Computed values

Task: estimate the SevenNet-l3i5+D3(BJ) (machine-learned potential) result for Cu2InGaO4 (space group P-6m2) (+1.5% uniaxial strain along [0001]).
Answer: lowest optical phonon at the zone centre (negative if imaginary) 29.93 cm⁻¹

Task: estimate the SevenNet-0 (machine-learned potential) result for LiICl2 (space group R-3m) (remark: doubtful: it relaxed to a cell whose proportions differ from the given one's by over 8%).
Answer: volume 37.2 Å³ per atom

Q: What does DFT-LDA give for zirconium germanate (ZrGeO4) (space group I-4m2) (+1.5% isotropic strain within the (110) plane)?
A: The theoretical smallest direct gap is 3.337 eV.

Q: What does PBE+D3(BJ) give for palladium thiophosphate (Pd3P2S8) (space group P-3m1) (-1.5% isotropic strain within the (0001) plane)?
A: The mean electron effective mass is 1.05 electron masses.

Task: estimate the HSE06@PBE result for Ge3Si5 (space group Amm2) (under uniaxial strain of -2.4% in the [010] direction, other dimensions fixed).
Answer: theoretical band gap 0.78 eV

Task: estimate the r2SCAN meta-GGA result for chalcopyrite magnesium silicon arsenide (remark: without LO-TO splitting).
Answer: highest zone-center phonon frequency 393 cm⁻¹

Q: What does DFT (PBE) give for Sn5S2Se3 (space group R-3m) (-3% uniaxial strain along [100])?
A: The energy relative to the unstrained cell is 4.402 meV/atom and the uniaxial stress, positive in tension is -1.730 GPa.

Q: What does PBE+U give for EuAuIn4Ga (space group Pnma)?
A: The formation energy is -0.30 eV per atom.

Task: estimate the PET-OMat-S (machine-learned potential) result for Sn6Pb2SSe5Te2 (space group Pm).
Answer: volume 30.0 Å³ per atom

Task: estimate the DFT (PBEsol) result for Mg2CdHgTe4 (space group Cm) (-0.75% isotropic strain within the (001) plane).
Answer: theoretical band gap 0.93 eV

Q: What does PET-OMat-S (machine-learned potential) give for simple cubic tin?
A: The volume is 29.4 Å³ per atom.
Measurements on Sn (I41/amd) find a volume of 27.06 Å³/atom (298 K, diffraction).

Q: What does MACE-MPA-0 (machine-learned potential) give for BaPbZr2O6 (space group P4/mmm)?
A: The energy relative to the Amm2 structure is 21.34 meV/atom.